Simulation summary

With r2SCAN+U+rVV10, we obtain for Mn₅O₈ [C2/m] a modulus of rigidity (G) of 62 GPa and a Young's modulus of elasticity of 165 GPa.
Calculations on AlMg₂CuSe₄ [I4̄2m] with DFT-r2SCAN yield a total magnetic moment per atom of 0.0 μ_B/atom.
Calculations on V₂Sc₂C₃ [P4/mmm] (double counting: fixed, bands: r2scan, kelvin: 600) with r2SCAN+DMFT at 600 K with a fixed double counting yield a magnetic-ion character at the poorer band edge in DMFT, set to 0 if gapless or if a wide band determines the gap of 0.00 %.
With DFT-r2SCAN, we obtain for Mg6Ge2Si [Immm] a heat of formation of -0.3 eV per atom.
With DFT-r2SCAN, we obtain for ZrSiO4 [I41/amd] a bulk modulus of 226 GPa, a modulus of rigidity (G) of 106 GPa and a Young's modulus of elasticity of 276 GPa. Experimentally, it has a bulk modulus of 227 GPa (zircon, tetragonal, single crystal, high-pressure single-crystal XRD), a shear modulus of 108.92 GPa (zircon, single crystal, 298 K, Hill average from single-crystal elastic constants, ultrasonic pulse) and a Young's modulus of 195 GPa (zircon, ceramic, 298 K, monolithic, average of four samples, flexure load-deflection).
Calculations on Li₂NaSb [Fm3̄m] with the RPA on formation and cohesion (on r2SCAN's orbitals) yield a cohesive energy in the random-phase approximation of 2.36 eV per atom and a formation energy from exact exchange plus RPA correlation (EXX+RPA) of -0.71 eV per atom.
With DFT-r2SCAN, we obtain for MnLu₂Se₄ [Fd3̄m] a largest atomic magnetic moment of 4.35 Bohr magnetons, a magnetic polarization J of 0.00 T and an energetic preference for ferromagnetism over the lowest-lying alternative ordering of -5 meV per magnetic atom.
Calculations on Zr₃Ca₂O₈ [C2/m] with DFT-r2SCAN yield an atomic volume of 14 Å³/atom.
With DFT-r2SCAN, we obtain for the (102) surface of Zn4Se3S [I-42m] an ionisation energy of 6.0 eV.
Calculations on Fe₂SmH₆ [R3m] (spin-unpolarized) with DFT-r2SCAN (remark: 4f levels left out) yield a calculated band-gap energy of 0.0 eV.
Calculations on Zn₂Ca₃Ge₃ [Cmcm] (share: 50) with HSE06 with 50% exact exchange yield a band gap calculated using HSE06 with 50% Hartree–Fock exchange of 0.00 eV.
Calculations on a (102)-oriented TaCuF₆ surface [P4₂/mcm] with r2SCAN+rVV10 yield an ionisation energy of 5.5 eV.
With DFT-r2SCAN, we obtain for YHfF7 [P21] a heat of formation of -4.2 eV per atom.
With DFT-r2SCAN, we obtain for SrCa2Ti2O7 [Cmc21] a heat of formation of -3.4 eV per atom.
With DFT-r2SCAN, we obtain for Cr3CAs [Cmcm] a mass per unit volume of 6.41 g cm⁻³, a formation energy with respect to competing phases of 57 meV/atom, an atomisation energy per atom of 4.30 eV per atom and a N(EF) of 0.31 per eV per atom.
Calculations on Sr2CoWO6 [P21/c] with r2SCAN+U yield a calculated min. direct gap of 2.64 eV.